Calculated properties

Calculations on Ba2 Hf1 O1 S3 (Immm, No. 71) ((001) in-plane biaxial strain of -1%) with evGW0@r2SCAN yield a computed lowest direct bandgap of 3.145 eV. With rev-vdW-DF2, we obtain for Hf3 S7 Se1 Sn1 (P3m1, No. 156) a computed lowest direct bandgap of 1.332 eV. Calculations on Ba1 Fe1 O6 Os1 (P-31m, No. 162) with DFT (r2SCAN) yield a magnetic moment of 0.3 μB/atom. With hybrid DFT (HSE06), we obtain for Ru1 Sc6 Te2 (P-62m, No. 189) (remark: doubtful: it includes the strain energy of another functional's geometry) a ΔH_f of -0.8 eV per atom. With DFT (LDA), we obtain for PdCuAsO (P4/nmm) a D(E) averaged from about 0.2 eV below to about 0.2 eV above E_F of 0.523 states/eV per atom. Calculations on ordered In0.75Al0.25P0.5As0.5 (Cmm2, No. 35) with hybrid DFT (HSE06) yield a computed E_g of 1.4 eV. With DFT (PBEsol), we obtain for Co1 Fe1 Pd4 Pt10 (C2/m, No. 12) a mean first-shell distance at the Pt site of 2.709 Å. With DFT (PBEsol), we obtain for Rb2PbHfSe4 (P1) a volume per atom of 29 Å3/atom. With hybrid DFT (HSE06), we obtain for In2 P4 Sn1 Zn1 (Fmm2, No. 42) (remark: doubtful: a label or description may not fit the structure that was computed) a unit-cell edge length a of 8.175 Å and a b lattice parameter of 8.180 Å. Calculations on Ir1 Ni5 (P-62m, No. 189) (at p = 4 GPa) with DFT (PBEsol) yield a volume per atom of 11 Å3/atom. With DFT (r2SCAN), we obtain for C8 Nb3 Si5 (P3m1, No. 156) (-1.2% [1-100] uniaxial strain) a unit-cell edge length a of 3.156 Å, a c lattice constant of 21.66 Å, a ρ of 4.548 g/cm³, a mean NN distance of 1.930 Å, a minimum first-shell coordination distance d_min of Si of 1.878 Å and a largest Si–ligand distance in the first coordination shell of 1.956 Å. Calculations on Ba1 Na1 Nb1 O6 Sn1 (F-43m, No. 216) with MACE-MPA-0 (machine-learned potential) (remark: without LO-TO splitting) yield an ω_max(Γ) of 781 1/cm. With DFT (r2SCAN), we obtain for Na1 O4 Ti2 (Fd-3m, No. 227) a volume per atom of 12 Å3/atom. Experiment gives Na1 O4 Ti2 (Pnma) a volume of 10.51 Å³/atom (diffraction). Calculations on Ca4 Ni1 Se5 (R-3m, No. 166) with DFT (r2SCAN) yield an average electron effective mass of 1.91 mₑ. With PBEsol+DMFT, we obtain for Co3 Ni3 Ru1 (R3m, No. 160) a largest local d moment surviving at long times in the paramagnet of 0.958 Bohr magnetons, a maximum equal-time d-shell moment of 1.688 Bohr magnetons and a m*/m_band of 2.230. With DFT (PBEsol), we obtain for Mg2 N3 Nb1 (C2/c, No. 15) a modulus of rigidity (Hill average) of 70.72 GPa, a VRH Young's modulus of 183.6 GPa, a VRH Poisson's ratio of 0.298, a v_L (polycrystal) of 7.676 km s⁻¹ and a polycrystalline shear wave velocity of 4.120 km s⁻¹. Calculations on Rb2 S4 Sn2 Sr1 (C2/m, No. 12) with hybrid DFT (HSE06) yield a computed E_g of 1.4 eV. With rVV10, we obtain for Co1 Mo3 Ru4 (Cmm2, No. 35) a D(E) averaged from about 0.2 eV below to about 0.2 eV above E_F of 1.018 states/eV per atom. Calculations on Al3 Cr1 (I4/mmm, No. 139) (+1% [001] uniaxial strain) with hybrid DFT (HSE06) (remark: not the ground state) yield a magnetic moment of 0.7 μB/atom. Calculations on Mo1 N4 Zr4 (I4/m, No. 87) ((001) in-plane biaxial strain of +0.75%) with PBEsol+DMFT yield a largest local d moment surviving at long times in the paramagnet of 0.168 Bohr magnetons, a maximum equal-time d-shell moment of 1.732 Bohr magnetons and a m*/m_band of 1.085. Calculations on Mg5 Sc1 Ti4 (P4/mmm, No. 123) with MS0 yield a D(E) averaged from about 0.2 eV below to about 0.2 eV above E_F of 0.742 states/eV per atom, a degree of spin polarisation around E_F of 1.80 % and a maximum atom-resolved spin moment of 0.994 Bohr magnetons. Calculations on C7H6ClN3O4S2 (P1, No. 1) ((001)-plane biaxial strain: +1.5%, cell clamped out of plane) with MS1 yield a computed E_g of 3.9 eV. With N12, we obtain for MgAlSc8Cd2Zn4 (P2/m) (remark: doubtful: it includes the strain energy of another functional's geometry) a ΔH_f of -0.3 eV per atom. Calculations on ordered Zr0.75Ti0.25S2 (R-3m, No. 166) (at p = 4 GPa) with r2SCAN+D3(BJ) yield a volume per atom of 21 Å3/atom.